Calculated properties

rVV10 predicts that C6Al2Cl10N2S4 (#2) (+1% uniaxial deformation along [001]) (remark: doubtful) has a hole conductivity effective mass (directional harmonic mean) of 2.897 mₑ.

WC predicts that Ag5Au2 (#12) has a calculated VBM–CBM gap of 0.00 eV.

MACE-MPA-0 (machine-learned potential) gives Mg2TiHg (#123) a K0 of 67 GPa.

DFT (r2SCAN) predicts that Tl2MnSnTe4 (I-42m) (+2% biaxial strain in the (001) plane) has a volume per atom of 34.3 A^3/atom. In the lab, unstrained Tl2MnSnTe4 (I-42m) shows a volume of 31.72 Å³/atom (175 K, diffraction).

PET-OMAD-S (machine-learned potential) gives NaLi2LaP2 (P-3m1) a formation energy of -0.91 eV/atom.

rVV10 predicts that Ni7Ge (P-6m2) (+1.2% biaxial strain in the (0001) plane) has a net magnetization of 0.34 μB per atom.

DFT (PBE) predicts that Mo2MnNi2Al10 (#8) has a formation energy of -0.22 eV/atom.

r2SCAN+D3(BJ) predicts that ordered GaI0.5Br0.5 (#12) (remark: doubtful) has an electron effective mass of 0.16 mₑ.

M11-L gives Cr4BC (#97) (under biaxial strain of +0.8% in the (001) plane) a D(E) averaged from about 0.2 eV below to about 0.2 eV above EF of 0.743 states/eV per atom.

DFT (r2SCAN) predicts that SrPdFeBi2 (#22) has a net magnetization of 0.00 μB per atom.

DFT (PBEsol) gives AgVS2 (#194) a volumetric mass density of 5.653 g/cm³, an average nearest-neighbor distance of 2.342 Å, an a-axis lattice constant of 3.130 Å, a unit-cell parameter c of 15.44 Å and an average V-site bond length (6 nearest neighbors) of 2.324 Å.

hybrid DFT (HSE06) predicts that CaPt6B2 (#191) has a calculated VBM–CBM gap of 0.00 eV.

DFT (r2SCAN) predicts that Ta5VCoSb (#25) has a K0 of 192 GPa.

SevenNet-0 (machine-learned potential) gives La2Ru4GeSb3 (P-4m2) a K0 of 125 GPa.

hybrid DFT (HSE06) gives NiTe2 (#63) (remark: doubtful: it includes the strain energy of another functional's geometry) a formation energy of -0.20 eV/atom. In experiments on NiTe2 (P-3m1), the formation enthalpy is -21 kcal/mol (298 K).

HSE06+D3(BJ) predicts that C2H8N4O3 (#14) (remark: doubtful) has an electron effective mass of 3.05 mₑ.

hybrid DFT (HSE06) gives NbB3 (#166) a D(E) averaged from about 0.2 eV below to about 0.2 eV above EF of 0.064 states/eV per atom.

DFT (PBEsol) predicts that FeGa3 (#136) (-0.75% uniaxial deformation along [100]) has a volume per atom of 15.5 A^3/atom. Measurements on unstrained FeGa3 (P42/mnm) find a volume of 16.12 Å³/atom (diffraction).

DFT (r2SCAN) gives Mo2C (#140) a formation energy of 0.18 eV/atom. In the lab, Mo2C (hexagonal, P63/mmc) shows a formation enthalpy of -11 kcal/mol.

DFT (PBEsol) predicts that PbHg3SeTe3 (Pmm2) (remark: doubtful) has an average high-frequency dielectric constant of 13.17 and an orientationally averaged refractive index in the long-wavelength limit of 3.629.

r2SCAN+D3(BJ) predicts that C10Cl4N4S4 (#14) has a volumetric mass density of 1.978 g/cm³, an average nearest-neighbor distance of 1.470 Å, an a-axis lattice constant of 6.910 Å, a b-axis length of 6.145 Å, a unit-cell parameter c of 17.80 Å and a lattice angle β of the conventional cell of 97.71 degrees.

DFT (r2SCAN) predicts that ScSiIO6 (#149) has a strong-absorption edge at α = 10 × 10⁴ cm⁻¹ of 2.312 eV, a reflectance at 589 nm of 29.15 %, a refractive index at 193 nm of 2.036 and an Im(ñ) at 193 nm of 1.791.

DFT (LDA) gives RbMnSb (#129) (with the lattice vectors of RbMnBi) a net magnetization of 1.48 μB per atom.

rev-vdW-DF2 predicts that LaCuOSe (#129) has a hole conductivity effective mass (directional harmonic mean) of 0.598 mₑ. In experiments on LaCuOSe (P4/nmm), the hole mass is 1.6 m_e (1.7e+21 carriers per cm³, 298 K, Mg-doped, degenerate p-type, epitaxial film, free-carrier absorption).

B3PW91 gives CaH2 (#136) a calculated lowest direct band-gap energy E_dir of 4.496 eV and a median optical transition energy E_med of 8.471 eV.

HSE06+D3(BJ) gives C6H4S4 (P21/c) a calculated lowest direct band-gap energy E_dir of 2.223 eV.

DFT (LDA) predicts that LiAgC2N2 (#166) has a formation energy of 0.04 eV/atom.

DFT (r2SCAN) predicts that Ag2CdSnSe4 (#40) has a calculated VBM–CBM gap of 0.00 eV.

DFT (r2SCAN) predicts that gamma-La (external pressure of 2 GPa) has a D(E) averaged from about 0.2 eV below to about 0.2 eV above EF of 2.660 states/eV per atom, an average Fermi velocity of 3.136 10⁵ m/s, an elastic stiffness coefficient c11 of -20.59 GPa, an elastic stiffness coefficient c12 of 54.49 GPa and an elastic stiffness coefficient c44 of 0.19 GPa. Experiment gives La (bcc, Im-3m) at ambient pressure a C44 of 10 GPa (bcc phase, stabilised by temperature).

DFT (LDA) predicts that Mn3Ni2IrSi6 (#12) (remark: doubtful: it includes the strain energy of another functional's geometry) has a formation energy of -0.47 eV/atom.

HSE06+D3(BJ) predicts that C12H16Cl2CuN4O2 (#2) has a volume per atom of 9.9 A^3/atom. When it is measured, the volume is 10.06 Å³/atom (123 K, diffraction).

DFT (PBEsol) gives YScAl2N4 (#119) (remark: doubtful) an electron effective mass of 0.35 mₑ.